Simulation summary

WSSe, sheet, -2.4% biaxial strain in its plane by PBEsol (remark: doubtful) -> E_vac − E_CBM 4.03 eV
InGaSeTe, two-dimensional (2D) nanosheet, biaxial strain ε∥ = +1.2% by SCAN -> reciprocal of the direction-averaged inverse hole effective mass 0.213 m0
Ta2CrC3 in Immm, +1% biaxial strain in the (001) plane by PBEsol -> theoretical bandgap energy 0.00 eV
ordered GeS₀.₅Se₁.₅ in C2, (001) plane strained biaxially by +1.2% by SevenNet-0 (machine-learned potential) -> volume 28.6 A^3/atom
SrSi₂ in R-3m, using the CaSi₂ cell parameters by MACE-MPA-0 (machine-learned potential) (remark: without LO-TO splitting) -> top zone-centre optical mode 368 1/cm
LaYCo4P4 in C2/m, +2% biaxial strain in the (001) plane, other dimensions held by PBE (remark: doubtful) -> E_strain 10.28 meV atom⁻¹
ordered HfS₀.₄Se₁.₆ in P-3m1, (0001)-plane biaxial strain: +3%, cell clamped out of plane by HSE06@PBE -> theoretical smallest direct gap 2.149 eV
Ti₄CN₃ in R-3m, (0001)-plane biaxial strain: -4.5%, cell clamped out of plane by r2SCAN -> density of electronic states g(E) within roughly 0.2 eV on either side of the Fermi level 0.321 states/eV per atom
Ga₂Al₂N₂AsP in P2 by PBE -> volume 16.0 A^3/atom
VWS₃Te in P3m1, using the TaWS₃Te cell parameters by PBE -> density of electronic states g(E) within roughly 0.2 eV on either side of the Fermi level 0.363 states/eV per atom, spin polarisation near the Fermi level -59.51 %, largest on-site spin moment 0.980 μB
InGa4As5 in Imm2 by LDA -> enthalpy of formation -0.30 eV per atom
TiSnS₄, two-dimensional (2D) nanosheet, using the TiSnSe₄ cell parameters by PBE -> E_vac − E_CBM 6.63 eV
Mg₂Cd₄ZnSe₇ in R3m, uniaxial strain ε = +2% along [0001] by PBEsol -> lattice parameter along the a axis 4.203 Å, length of lattice vector c 74.06 Å, crystallographic density Dx 4.909 g/cm^3, ⟨dNN⟩ 2.575 Å, minimum distance from Zn to its nearest neighbors 2.455 Å, largest Zn–ligand distance in the first coordination shell 2.533 Å
ZrTi5N4O6 in Cm by MACE-MPA-0+D3(BJ) (machine-learned potential) -> isotropic shear modulus μ (Hill approximation) 71.82 GPa, modulus of elasticity (Hill average) 187.9 GPa, Poisson's ratio (Voigt–Reuss–Hill average) 0.308, longitudinal acoustic velocity (polycrystalline average) 7.874 km/s, shear sound speed (polycrystalline) 4.147 km/s, Debye temperature from elastic wave velocities 603.1 K
SrMg in Pm-3m, at 4 GPa by r2SCAN+D4 -> volume 31.6 A^3/atom
Ba₂ZrTiO₆ in P4mm by MACE-MPA-0 (machine-learned potential) -> volume 14.3 A^3/atom
TiTa2NbC4 in Cmmm by PET-OMat-S (machine-learned potential) -> volume 11.0 A^3/atom
YMn₆Sn₆ in P6/mmm, uniaxial strain ε = +1.2% along [0001] by SCAN -> magnetic moment 1.41 μ_B/atom
NbMoCN in P3m1 by PET-MAD-S 1.6 (machine-learned potential) -> isotropic shear modulus μ (Hill approximation) 179.3 GPa, modulus of elasticity (Hill average) 450.4 GPa, elastic modulus C11 482.6 GPa, elastic modulus C12 171.3 GPa, elastic modulus C13 225.4 GPa, elastic modulus C33 589.2 GPa
Bi₂STe₂ in R3m by LDA -> theoretical bandgap energy 0.50 eV [experiment: Bi2STe2 (R-3m): band gap = 0.22 eV (polycrystal, from the Seebeck coefficient against temperature)]
BaSi₆N₈ in Imm2, (100) plane strained biaxially by -0.5% by r2SCAN -> lattice parameter along the a axis 7.959 Å, cell parameter along the b axis 9.306 Å, length of lattice vector c 4.816 Å, crystallographic density Dx 3.891 g/cm^3, ⟨dNN⟩ 1.780 Å, minimum distance from Si to its nearest neighbors 1.664 Å [experiment: BaSi6N8 (Imm2): a = 7.932, b = 9.344, c = 4.836 Å (powder X-ray diffraction, on the paper's own axes)]
AlN, two-dimensional (2D) nanosheet by PBEsol+D3(BJ) -> ionization potential (IP) 5.42 eV
Cd₅HgS₃Te₃ in P3m1 by B3LYP -> theoretical smallest direct gap 0.737 eV
ScTaP₂ in P-3m1, (0001) plane strained biaxially by +2% by PBEsol -> density of electronic states g(E) within roughly 0.2 eV on either side of the Fermi level 0.331 states/eV per atom, E_strain 8.806 meV atom⁻¹, half-trace of the in-plane stress tensor (compression negative) 4.155 GPa
Ru₂FeV in Fm-3m by SevenNet-l3i5 (machine-learned potential) -> lowest ω_opt(Γ) (< 0 if imaginary) 79.38 1/cm
CaPbF4 in R-3m, +2% biaxial strain in the (0001) plane, other dimensions held by HSE06@PBE -> theoretical bandgap energy 5.96 eV
NiAl in R-3m, (0001) plane strained biaxially by +1.6% by PBE -> volume 12.9 A^3/atom [experiment: unstrained NiAl (Pm-3m): volume = 11.96 Å³/atom (diffraction)]
TiSiC₂ in Ima2 by GLLB-SC -> reciprocal of the direction-averaged inverse hole effective mass 1.478 m0
V₃TiS₄Se₄ in P-6m2 by r2SCAN+rVV10 -> density of electronic states g(E) within roughly 0.4 eV on either side of the Fermi level 0.241 states/eV per atom, spin polarisation near the Fermi level 1.78 %, largest on-site spin moment 1.069 μB
rock-salt LiF by B3LYP -> theoretical bandgap energy 12.07 eV [experiment: band gap = 13.7 eV (rock salt, mostly low-temperature values)]
Nb₃MoS₇Se in P3m1 by GFN1-xTB (tight binding) (remark: doubtful: it relaxed to a cell whose proportions differ from the given one's by over 8%) -> volume 16.7 A^3/atom
Ba6ZrSnO2 in P4/mmm, +3% uniaxial strain along [001], other dimensions held by LDA -> density of electronic states g(E) within roughly 0.2 eV on either side of the Fermi level 1.193 states/eV per atom, E_strain 4.778 meV atom⁻¹, σ (uniaxial, tension positive) 1.699 GPa